Simulation summary

Formula  Symmetry  Method  Average volume per atom [Å³/atom]  experimental value
HoAu3  Pmmn  HSE06+D3  18.5  volume 19.13 Å³/atom (diffraction)
CsInCl3  I4/m  revPBE  37.3  -
C14 ZrAl2  P63/mmc  r2SCAN+rVV10  17.5  -
B2 CsAu  -  revTPSS  38.0  volume 38.60 Å³/atom (293 K, diffraction)
antifluorite Na2Se  -  r2SCANh  26.0  volume 26.31 Å³/atom (diffraction)
HgSO4  Pmn2_1  MS2  12.9  volume 12.65 Å³/atom (diffraction)
Pd2Al  Pnma  rVV10  15.0  -
Zn2SiO4  R-3  DFT (PBEsol)  12.4  volume 12.46 Å³/atom (diffraction)
beta-LiGaO2  -  r2SCANh  10.6  volume 10.75 Å³/atom (diffraction)
defect chalcopyrite HgGa2S4  -  BLYP  25.4  volume 22.21 Å³/atom (diffraction)
CsBa2SnS4Cl  P21/c  r2SCANh  31.4  volume 30.44 Å³/atom (153 K, diffraction)
LiSrBO3  P2_1/c  RPBE  12.7  volume 11.64 Å³/atom (diffraction)
marcasite FeTe2  Pnnm  PBE+D3  20.6  volume 21.44 Å³/atom (diffraction)
CsCl-type LaAg  Pm-3m  revPBE  28.9  volume 26.58 Å³/atom (diffraction)
TaCl4  C2/m  B3LYP  62.9  volume 24.57 Å³/atom (diffraction)
ZrB12  Fm-3m  vdW-DF2  8.0  volume 7.82 Å³/atom (293 K, diffraction)